Computed values

With r2SCAN, we obtain for MgAg2PbSe4 [I-42m] a cell volume per atom of 28.2 Å3/atom.

With r2SCAN, we obtain for InAlBi2 [I-42d] a cell volume per atom of 35.2 Å3/atom.

With r2SCAN, we obtain for Zr₄PtCu [No. 97] a cell volume per atom of 19.6 Å3/atom.

With r2SCAN, we obtain for Mg₂Pd₃Sb [No. 164] a cell volume per atom of 16.6 Å3/atom.

With PBEsol, we obtain for KCdIrH₆ [No. 216] a cell volume per atom of 10.4 Å3/atom.

With SevenNet-l3i5 (machine-learned potential), we obtain for SrAl₄ [No. 139] a cell volume per atom of 21.8 Å3/atom.

Calculations on MnCo [No. 221] (+2.4% biaxial strain in the (110) plane) with MEAM (force field) yield a cell volume per atom of 11.7 Å3/atom.

With LDA, we obtain for tantalum dioxide (TaO₂) [No. 164] a cell volume per atom of 11.9 Å3/atom. When TaO2 (I41/a) is measured, the volume is 11.31 Å³/atom (diffraction).

With PET-OMat-S (machine-learned potential), we obtain for CdHg₂ZnTe₄ [No. 160] a cell volume per atom of 34.9 Å3/atom.

With PBEsol, we obtain for ScCuMnGe2 [I-4m2] a cell volume per atom of 15.5 Å3/atom.

With PBEsol, we obtain for Sr2ZnCd3Al2Si2 [C2] a cell volume per atom of 21.6 Å3/atom.

Calculations on Mg₂Ni₃Si [No. 166] with HSE06 yield a cell volume per atom of 13.0 Å3/atom.

With r2SCAN+SOC, we obtain for NbAu [P4/mmm] a cell volume per atom of 17.3 Å3/atom.

With PET-OMat-S (machine-learned potential), we obtain for ScGaN₂ [No. 10] a cell volume per atom of 10.7 Å3/atom.

With r2SCAN, we obtain for Nb5W [Cmmm] a cell volume per atom of 17.6 Å3/atom.

Calculations on H₅NBr₂ [No. 44] (at 4 GPa) with r2SCAN+D3(BJ) yield a cell volume per atom of 13.1 Å3/atom.

Calculations on Co₇Al [No. 225] with OFR2 yield a cell volume per atom of 10.7 Å3/atom.

Calculations on Heusler ScCo₂Sn (+3% biaxial strain in the (001) plane) with PET-OMat-S (machine-learned potential) yield a cell volume per atom of 15.5 Å3/atom. Experimentally, unstrained ScCo2Sn (Fm-3m) has a volume of 14.81 Å³/atom (diffraction).

With PBEsol, we obtain for zinc-blende gallium arsenide (+1.5% uniaxial strain along [001]) a cell volume per atom of 22.8 Å3/atom. In experiments on unstrained GaAs (F-43m), the volume is 22.59 Å³/atom (diffraction).

With LDA, we obtain for Zn₃SSe₂ [No. 156] a cell volume per atom of 20.7 Å3/atom.

With r2SCAN+D3(BJ), we obtain for PtAu2Hg [Cmm2] a cell volume per atom of 17.4 Å3/atom.

Calculations on ZrCuSn [No. 186] (+1.5% biaxial strain in the (0001) plane) with PET-OMAD-S (machine-learned potential) yield a cell volume per atom of 18.6 Å3/atom.

With vdW-DF2, we obtain for trigonal selenium [No. 152] (-1.5% biaxial strain in the (10-10) plane) a cell volume per atom of 30.4 Å3/atom. When unstrained Se (P3121) is measured, the volume is 27.26 Å³/atom (diffraction).

With PBEsol, we obtain for LaIn2Al2 [I4/mmm] a cell volume per atom of 23.7 Å3/atom.